DFT results

Within rev-vdW-DF2, tetragonal LiSbO2 [P4mm] is found to have an energy of formation of -1.66 eV/atom.
CsCl-type SiRu [Pm-3m] was studied in optB88-vdW, where its shear modulus (Hill average) equals 91.58 GPa, its Young's modulus (Hill average) equals 243.5 GPa, its elastic constant C11 equals 473.7 GPa, its elastic constant C12 equals 119.5 GPa, its elastic constant C44 equals 56.94 GPa and its Poisson's ratio (Hill average) equals 0.329.
Within PBEsol, orthorhombic SnGa2O4 [Ama2] (+6.75% shear deformation between [001] and [100]) is found to have a calculated band gap of 2.92 eV.
Within PBE, BaPbZr2O6 [I-42m] (remark: doubtful) is found to have a mean electron mass of 0.48 m_e.
monoclinic Zn2HfSnN4 [Pc] was studied in HSEsol, where its calculated band gap equals 2.32 eV.
Within LDA, cubic LiCdAuSn [F-43m] is found to have a volume of 18.0 Å³/atom.
Within PBE, orthorhombic platinum silicide [Pnma] (uniaxial strain ε = -1.6% along [001]) is found to have a lattice constant a of 5.668 Å, a lattice constant b of 3.661 Å, a lattice constant c of 5.897 Å, a density of 12.11 g/cm³, a mean distance to the nearest neighbour of 2.436 Å and a shortest distance from Si to its first shell of neighbours of 2.436 Å. In the lab, PtSi (Pnma) shows a = 5.61, b = 3.6, c = 5.95 Å (powder, X-ray diffraction, on the paper's own axes). In the lab, unstrained PtSi (orthorhombic, Pnma) shows a density of 12.4 g/cm³ (298 K).
A sheet of WMoSe4 (+1.5% uniaxial strain along a shortest lattice vector) was studied in HSE06, where its ionization energy equals 5.64 eV.
Within LAK, MoCo2 [Fd-3m] is found to have a calculated band gap of 0.00 eV.
trigonal ordered In0.5Ga0.5P [P3m1] (P3m1 ordering, 38% unlike pairs) was studied in LDA, where its density equals 4.638 g/cm³, its mean distance to the nearest neighbour equals 2.390 Å, its lattice constant a equals 3.948 Å and its lattice constant c equals 26.15 Å.
Within PBE, orthorhombic ordered PbZr0.5Ti0.5O3 [Pmm2] (biaxially strained by +1% in the (001) plane) is found to have a calculated smallest direct gap of 2.337 eV.
tetragonal RhAuPb4 [I422] (uniaxial strain ε = +0.8% along [110]) was studied in PBEsol, where its calculated band gap equals 0.00 eV.
Within PBE, tetragonal rutile vanadium dioxide (AFM, alternating (001) planes) is found to have a density of states within about 0.4 eV of the Fermi level of 0.801 states/eV per atom, a largest spin moment on one atom of 0.009 μB and an energy relative to the ferromagnetic start of 82.42 meV per V atom.
A sheet of ordered WTe1.5S0.5 (in-plane strain: +3%, biaxial) was studied in HSE06 (remark: doubtful), where its ionization energy equals 5.48 eV.
La2MnAl8 [P4/mmm] was studied in MACE-MPA-0 (machine-learned potential), where its bulk modulus equals 72 GPa.
monoclinic ordered Sn0.75Si0.25O2 [C2] was studied in SevenNet-l3i5 (machine-learned potential), where its bulk modulus equals 105 GPa.
α-molybdenum disilicide was studied in PET-MAD-S 1.6 (machine-learned potential), where its volume equals 13.3 Å³/atom. In the lab, it shows a volume of 13.42 Å³/atom (diffraction).
trigonal YbMg2Bi2 [P-3m1] (biaxially strained by +1.2% in the (0001) plane) was studied in SevenNet-0 (machine-learned potential), where its energy relative to the unstrained cell equals 0.974 meV/atom and its mean in-plane stress, positive in tension equals 0.415 GPa.
SiGe [Imm2] was studied in r²SCAN+rVV10 (remark: doubtful: it includes the strain energy of another functional's geometry), where its energy of formation equals 0.02 eV/atom.
Within HSE03, trigonal InGa2SbAs2 [P3m1] is found to have a calculated band gap of 0.00 eV.
Within PBE, tetragonal ordered In0.8Al0.2As [I-4] is found to have a density of 5.059 g/cm³, a mean distance to the nearest neighbour of 2.581 Å, a lattice constant a of 9.628 Å, a lattice constant c of 6.096 Å and a mean distance from the As site to its 4 nearest neighbours of 2.640 Å.
trigonal Ga6NP3Sb2 [P3m1] was studied in MACE-MPA-0 (machine-learned potential), where its lowest optical phonon at the zone centre (negative if imaginary) equals 32.10 cm⁻¹.
Within optB88-vdW, a sheet of GeBi2Se2Te2 (-1% in-plane uniaxial strain perpendicular to the shortest lattice vector) (remark: doubtful: so small a gap may close between the k-points) is found to have a calculated band gap of 0.05 eV.
Within LDA (VWN), orthorhombic ordered Mg0.5Cd0.5Se0.25Te0.75 [Fmm2] (biaxially strained by +2.4% in the (001) plane) is found to have a calculated smallest direct gap of 1.113 eV.